Task: estimate the r²SCAN+SOC result for a neutral F vacancy (next to 1 Na and 1 Nb) in Cs2NaNbOF5 (I4mm) (30-atom cell) (remark: doubtful: the average over energy may be far from the value at the Fermi level itself, and can even change the other way).
Answer: density of electronic states g(E) within roughly 0.4 eV on either side of the Fermi level 0.313 states/eV per atom

Task: estimate the r²SCAN+D3(BJ) result for monoclinic SnPtS2Se2 (C2/m, #12).
Answer: theoretical energy band gap 0.8 eV

Q: What does HSE06 give for Cs substituting for K in K2HfNbO6 (Fm-3m) (1 in 8)?
A: The substitution energy E_sub is 1.3 eV.

Task: estimate the r²SCAN result for P_Sb (site 4 of 4) in rhombohedral ordered In0.75Al0.25Sb (R3m, #160) (1-in-16 replacement).
Answer: cell parameter a 4.540 Å, unit cell dimension c 44.45 Å, average of the 4 shortest interatomic distances from the doping site 2.622 Å and per-atom volume change ΔV/V0 -1.901 %

Task: estimate the LDA result for tetragonal ordered HfPdCuIn0.5Ga0.5 (P-4m2, #115).
Answer: density of electronic states g(E) within roughly 0.4 eV on either side of the Fermi level 0.387 states/eV per atom

Task: estimate the PBEsol result for the (101) surface of Mn2FeB2 (P4/mbm) (9.0 Å film).
Answer: work function 4.3 eV

Q: What does MVS give for an orthorhombic HfAuN(010) slab (Pmmn, #59) (10.1-Å-thick slab) (remark: doubtful)?
A: The density of electronic states g(E) within roughly 0.2 eV on either side of the Fermi level is 0.282 states/eV per atom.

Task: estimate the LDA result for Te substituting for Ge in pyrite-type GeN2 (Pa-3) (1 in 8).
Answer: theoretical largest Eg near the Fermi energy 0.906 eV and theoretical gap between the highest occupied and lowest unoccupied levels 0.906 eV

Q: What does MS0 give for trigonal Sc3RhIn3Sn2 (P31m, #157)?
A: The density of electronic states g(E) within roughly 0.4 eV on either side of the Fermi level is 0.434 states/eV per atom.

Task: estimate the PBEsol+SOC result for trigonal Rb2LiCrBr6 (P-3m1, #164).
Answer: maximum local spin moment 2.912 μ_B and largest magnitude of the atomic orbital moment μL 0.022 μ_B

Task: estimate the r²SCANh result for monoclinic MgCd11Zn12S18Se6 (Cm, #8).
Answer: theoretical largest Eg near the Fermi energy 1.659 eV and theoretical gap between the highest occupied and lowest unoccupied levels 1.659 eV

Task: estimate the PBEsol result for rhombohedral Sc4HfAl2 (R-3m, #166).
Answer: cell volume per atom 21 Å³ per atom

Q: What does HSE06 give for Al substituting for Ge (6-fold site) in EuCoGe3 (I4mm) (1 in 15)?
A: The density of electronic states g(E) within roughly 0.4 eV on either side of the Fermi level is 0.372 states/eV per atom, the spin polarization around the Fermi energy is 19.35 %, the total spin magnetic moment of the cell is 33.71 μ_B and the maximum local spin moment is 6.881 μ_B.

Q: What does r²SCAN+D3(BJ) give for V_Sb[0] in orthorhombic ordered CsLi2As0.5Sb0.5 (Pmm2, #25) (32-site supercell, all Δμ = 0 relative to the elemental phases) (remark: doubtful: it includes the strain energy of another functional's geometry)?
A: The energy of formation is 4.2 eV.

Task: estimate the r²SCAN+rVV10 result for a monoclinic Cs2BaCd2O4(010) slab (C2/m, #12) (7.9-Å-thick slab).
Answer: electron affinity 1.6 eV

Q: What does PBEsol give for a tetragonal Ir4Rh5Ni(110) slab (P4/mmm, #123) (7.6-Å-thick slab)?
A: The total magnetic moment per atom is 0.0 μB per atom.

Q: What does PBEsol give for the (100) surface of In4AlP5 (I-4m2) (6.1 Å film)?
A: The VBM depth below vacuum is 5.2 eV.

Task: estimate the r²SCAN result for a cubic Y3Fe4Ga4(001) slab (I-43m, #217) (10.9-Å-thick slab).
Answer: density of electronic states g(E) within roughly 0.2 eV on either side of the Fermi level 0.673 states/eV per atom, spin polarization around the Fermi energy 4.34 % and maximum local spin moment 2.495 μ_B

Task: estimate the r²SCAN+SOC result for an orthorhombic Pd3In(100) slab (Pmmn, #59) (4.6-Å-thick slab).
Answer: density of electronic states g(E) within roughly 0.2 eV on either side of the Fermi level 0.543 states/eV per atom

Task: estimate the HSE06 result for Cd_In in trigonal La3Rh2In3 (P31m, #157) (1-in-9 replacement) (remark: doubtful: it includes the strain energy of another functional's geometry).
Answer: substitution energy E_sub 0.3 eV

Task: estimate the HSE06 result for V_Cd[0] (next to 4 Se) in trigonal Cd2HgSeTe2 (P3m1, #156) (36 atoms per supercell) (remark: doubtful: a hybrid seldom loses a moment, so this one has probably kept a false state from its start).
Answer: theoretical largest Eg near the Fermi energy 0.809 eV, theoretical gap between the highest occupied and lowest unoccupied levels 0.000 eV, total spin magnetic moment of the cell 0.005 μ_B and maximum local spin moment 0.071 μ_B

Q: What does HSE06 give for Ti6RhCu (I4/mmm)?
A: The theoretical energy band gap is 0.0 eV.

Task: estimate the LDA result for a (10-10) film of Y3NiIn5 (about 13 Å thick (on the ordered crystal's own axes), with Tl for the outermost In).
Answer: work function 3.8 eV

Q: What does BEEF-vdW give for trigonal Fe2Co2PtNi (P-3m1, #164)?
A: The density of electronic states g(E) within roughly 0.2 eV on either side of the Fermi level is 0.539 states/eV per atom, the spin polarization around the Fermi energy is -52.85 % and the maximum local spin moment is 2.740 μ_B.

Q: What does HSE06 give for the (11-20) surface of BaAg2 (P6/mmm) (12.0 Å film)?
A: The theoretical energy band gap is 0.0 eV.

Task: estimate the r²SCAN result for orthorhombic PbCaZnS3 (Cmcm, #63).
Answer: formation energy from the elements -1.3 eV atom⁻¹

Task: estimate the HSE06 result for MgS (I-43m).
Answer: K0 44 GPa
As measured, MgS (Fm-3m) has a bulk modulus of 78.9 GPa (powder, high-pressure equation of state).

Task: estimate the HSE06 result for a (100)-oriented film of Ti2Al3 (≈8-Å-thick layer, film plane {110} in the underlying cubic frame).
Answer: density of electronic states g(E) within roughly 0.2 eV on either side of the Fermi level 0.458 states/eV per atom

Q: What does PBEsol give for an orthorhombic YNbN2(100) slab (Pnma, #62) (8.4-Å-thick slab)?
A: The γ_surf is 2.8 J m-2.

Task: estimate the LDA result for orthorhombic ordered Mg0.5Zn0.5Se0.125Te0.875 (Pmm2, #25).
Answer: direction-averaged hole mass mh (harmonic mean) 0.273 m_0

Q: What does r²SCAN give for Ni_Pt in tetragonal FePtPdCu (I-4m2, #119) (1-in-8 replacement)?
A: The density of electronic states g(E) within roughly 0.4 eV on either side of the Fermi level is 0.409 states/eV per atom, the spin polarization around the Fermi energy is -40.52 %, the total spin magnetic moment of the cell is 32.17 μ_B and the maximum local spin moment is 3.454 μ_B.

Q: What does r²SCAN give for the (11-20) surface of RbPtO6I (P312) (10.4 Å film)?
A: The VBM depth below vacuum is 6.4 eV.